CaMgGe in #216 by DFT (r2SCAN) -> lowest optical phonon at the zone centre (negative if imaginary) 209.2 cm⁻¹, mean lattice thermal conductivity at 300 K 4.849 W/(m K), mean lattice thermal conductivity at 300 K with a single isotope of each element 4.984 W/(m K)
Sr₂CaSbBr₂Cl in #123 by r²SCAN+D4 -> mean electronic relative permittivity 4.255, long-wavelength refractive index (mean over directions) 2.063
Sc₃Al₂GaN₆ in #156 by PET-MAD-S 1.6+D3(BJ) (machine-learned potential) -> volume 12.4 Å³ per atom
PbO in #87 by PET-OMAD-S (machine-learned potential) -> volume 22.4 Å³ per atom [expt.: PbO (P4/nmm): volume = 19.67 Å³/atom (182 K, diffraction)]
3R-AgInO₂, -1% [112̄0] uniaxial strain by SOGGA -> volume 14.5 Å³ per atom [expt.: unstrained AgInO2 (R-3m): volume = 14.63 Å³/atom (diffraction)]
ScHfZnCd in #99 by rev-vdW-DF2 -> density of states within about 0.2 eV of the Fermi level 0.838 states/eV per atom, mean Fermi velocity 2.439 10⁵ m/s
ordered In₀.₅Al₀.₅P₀.₇₅Sb₀.₂₅ in #160, (112̄0) in-plane biaxial strain of -1% by PET-OMat-S (machine-learned potential) -> lowest optical phonon at the zone centre (negative if imaginary) 39.15 cm⁻¹
SnTe in P42/mmc by hybrid DFT (HSE06) (remark: doubtful) -> mean Fermi velocity 6.347 10⁵ m/s
α-AuO₂F₆, at a pressure of 4 GPa by r²SCAN+D3(BJ) -> lowest optical phonon at the zone centre (negative if imaginary) 125.2 cm⁻¹
Hf₃SSe₅ in #156 by DFT (LDA) -> volume 22.9 Å³ per atom
AuAs₃O₈ in #12 by DFT (r2SCAN) (remark: without LO-TO splitting) -> top optical phonon 948 cm⁻¹
cubic CeO₂, [001]–[110] shear strain: +1.5% by hybrid DFT (HSE06) -> calculated smallest direct gap 3.645 eV [expt.: unstrained CeO2 (fluorite, Fm-3m): smallest direct gap = 3.37 eV (powder, diffuse reflectance)]
LaSc2In3 in P4/mmm by vdW-DF3-opt1 -> volume 24.1 Å³ per atom
CoSnCl₅F in #1 by PBEsol+U -> net moment 0.38 μB per atom
CaI₂ in #189 by DFT (PBEsol) -> mean electronic relative permittivity 5.423, long-wavelength refractive index (mean over directions) 2.329, birefringence (extraordinary less ordinary index) -0.021 [expt.: CaI2 (P-3m1): refractive index = 1.8 (at 410 nm)]
SnPt2Se6 in P-3m1, at 8 GPa by r²SCAN+rVV10 -> density of states within about 0.2 eV of the Fermi level 0.174 states/eV per atom